Q: What does BEEF-vdW give for HgAu$_2$Sc$_3$ (space group P4/mmm, No. 123)?
A: The V/N is 21 Å³ per atom.

Q: What does r²SCAN give for Ga$_2$ZnCu$_2$S$_5$ (space group Cm, No. 8)?
A: The directional harmonic mean hole mass ⟨1/m$_h$*⟩⁻¹ is 0.758 m₀.

Task: estimate the r2SCAN+D3(BJ) result for Sb$_4$O$_2$S$_2$TeSe (space group P$\bar{1}$, No. 2) (P$\bar{1}$ configuration, 100% heteroatomic pairs).
Answer: V/N 24 Å³ per atom

Q: What does PBEsol give for GaCoGe (space group P4/nmm, No. 129) (+2.4% (001) biaxial strain, out-of-plane dimension fixed)?
A: The average nearest-neighbour interatomic distance is 2.478 Å, the shortest Ge nearest-neighbour distance is 2.461 Å and the largest Ge–ligand distance in the first coordination shell is 2.943 Å.

Q: What does TASK give for C$_{18}$H$_8$O$_4$ (space group P2$_1$/c, No. 14)?
A: The conduction-band effective mass is 2.79 m₀.

Q: What does HSE06 give for MnCuO$_2$ (space group P$\bar{1}$, No. 2)?
A: The calculated energy gap is 2.0 eV.

Task: estimate the BEEF-vdW result for triclinic C4H10Br2AuN10 (space group P-1) (remark: doubtful: it includes the strain energy of another functional's geometry).
Answer: formation energy per atom 0.0 eV per atom

Q: What does rVV10 give for C$_4$S$_6$ (space group P2$_1$/c, No. 14)?
A: The conduction-band effective mass is 1.17 m₀.

Task: estimate the MS1 result for C14 Cr$_2$Ti (space group P6$_3$/mmc, No. 194).
Answer: V/N 13 Å³ per atom
Experiment gives it a volume of 14.05 Å³/atom (diffraction).

Q: What does MS-PBEl give for AlB2-type ZrB2 (space group P6/mmm) (+1% uniaxial strain along [0001])?
A: The V/N is 10 Å³ per atom.
Experimentally, unstrained ZrB2 (P6/mmm) has a volume of 10.18 Å³/atom (diffraction).

Task: estimate the PBEsol result for Mg6TiO8 (space group Fm-3m).
Answer: directional harmonic mean hole mass ⟨1/m$_h$*⟩⁻¹ 1.971 m₀

Q: What does r²SCAN give for GaAg$_2$Ba (space group R$\bar{3}$m, No. 166)?
A: The DOS within ~0.2 eV of E$_F$ is 0.528 states/eV per atom and the average v$_F$ is 5.852 10⁵ m/s.